| crystal | symmetry | case | measured | functional | remark | result |
|---|---|---|---|---|---|---|
| monoclinic ordered In<sub>0.25</sub>Ga<sub>0.25</sub>Al<sub>0.5</sub>As<sub>0.25</sub>P<sub>0.5</sub>Sb<sub>0.25</sub> | Pm | +2.25% [001]/[010] shear strain | - | PET-MAD-S 1.6 (machine-learned potential) | - | strain energy E<sub>s</sub> 0.953 meV atom⁻¹; shear stress σ<sub>s</sub> 0.576 GPa |
| hexagonal Co<sub>6</sub>MoSi<sub>6</sub> | P6/mmm | - | - | PBE | - | cell parameter a 4.830 Å; lattice parameter c 7.483 Å; calculated density 6.790 g cm⁻³; mean NN distance 2.363 Å |
| rhombohedral ordered Ga<sub>0.5</sub>Al<sub>0.5</sub>Sb | R3m | -3% (0001) biaxial strain | - | LDA | - | ε<sub>⊥</sub> (normal to the (0001) plane) 1.712 % |
| ordered Hf<sub>0.5</sub>Zr<sub>0.5</sub>SeTe | - | 2D sheet, uniaxial ε = -2% along the shortest lattice translation | - | PBE | - | DOS within ~0.2 eV of E<sub>F</sub> 0.180 states/eV per atom; strain energy E<sub>s</sub> 2.701 meV atom⁻¹; uniaxial stress as force per unit width (positive for tension) -0.852 N/m |
| beta-H<sub>2</sub>NiO<sub>2</sub> | - | - | optical gap 3.7 eV (approximate, p-type, discharged electrode material, optical absorption) | LDA | - | calculated VBM–CBM gap 0.57 eV |
| orthorhombic MoTeO<sub>6</sub> | Pmn2<sub>1</sub> | - | - | r2SCAN+rVV10 | doubtful: it includes the strain energy of another functional's geometry | ΔH<sub>f</sub> -1.40 eV per atom |
| orthorhombic InLiO | Pmmm | P = 15 GPa | - | PBEsol | - | DOS within ~0.4 eV of E<sub>F</sub> 0.124 states/eV per atom |
| ZrNiSi2 | Pmm2 | - | - | PBE | doubtful: it includes the strain energy of another functional's geometry | ΔH<sub>f</sub> -0.47 eV per atom |
| corundum V2O3 | R-3c | +1.5% biaxial strain in the (0001) plane | unstrained V2O3 (R-3c): volume 9.86 Å³/atom (diffraction) | PBEsol | - | V/N 9.5 Å³/atom |
| tetragonal CdF<sub>2</sub> | P4<sub>2</sub>/mnm | - | CdF2 (Fm-3m): highest zone-centre phonon 315 cm⁻¹ (300 K, Raman scattering) | PBE | without LO-TO splitting | ω<sub>max</sub>(Γ) 428 cm^-1 |
| orthorhombic PtAu<sub>2</sub> | Cmcm | - | - | PBE | doubtful | DOS within ~0.2 eV of E<sub>F</sub> 0.390 states/eV per atom |
| rock salt NbN | - | - | NbN (phase not stated): formation enthalpy -56.2 kcal/mol, or -1.22 eV/atom (298 K) | PBE | - | ΔH<sub>f</sub> -0.99 eV per atom |